Simulation summary

Within DFT (r2SCAN), U3O8(OH)2 (P-1, No. 2) is found to have a ΔEf of -2.80 eV per atom. Ho3NiPt2Ge3 (P-62m) was studied in DFT (PBE), where its average volume per atom equals 18.9 Å³/atom. LaFe2AsF4 (C2/m, No. 12) was studied in r2SCAN+U, where its average volume per atom equals 19.2 Å³/atom. GaAlO3 (R3c, No. 161) was studied in DFT (r2SCAN), where its crystallographic density Dx equals 5.32 g/cm³, its formation energy with respect to competing phases equals 14 meV per atom and its cohesive energy (E_coh) equals 5.67 eV per atom. BaCu2O2 (C222, No. 21) was studied in DFT (r2SCAN), where its crystallographic density Dx equals 5.02 g/cm³ and its cohesive energy (E_coh) equals 4.56 eV per atom. anti-Ruddlesden–Popper Ca4As2O (I4/mmm) was studied in the RPA on formation and cohesion (on PBEsol's orbitals), where its RPA cohesive energy equals 3.87 eV per atom. Cs2RbCaCl5 (P4/mmm, No. 123) was studied in r2SCAN+rVV10, where its magnetization M equals 0.00 μB per atom. Ba2WCu2P4 (P4_2/nnm, No. 134) was studied in hybrid DFT (HSE06), where its calculated minimum direct band gap equals 0.98 eV. BaAuAs (I4_1md, No. 109) was studied in DFT (r2SCAN), where its crystallographic density Dx equals 8.25 g/cm³, its formation energy with respect to competing phases equals 43 meV per atom, its cohesive energy (E_coh) equals 3.82 eV per atom and its electronic density of states at the Fermi level N(EF) equals 0.03 per eV per atom. RuVO2F6 (P2_1, No. 4) was studied in r2SCAN+U, where its energy of the lowest non-ferromagnetic order relative to the ferromagnetic state equals -188 meV per magnetic atom. Experiment gives Sr2SiS4 (monoclinic P21/m) a band gap of 4.35 eV (powder, diffuse reflectance). Within DFT (PBE), Sr2SiS4 (I-42d, No. 122) is found to have a calculated minimum direct band gap of 3.14 eV. Within DFT (r2SCAN), W2Be2C3 (P63/mmc) is found to have an average volume per atom of 8.7 Å³/atom.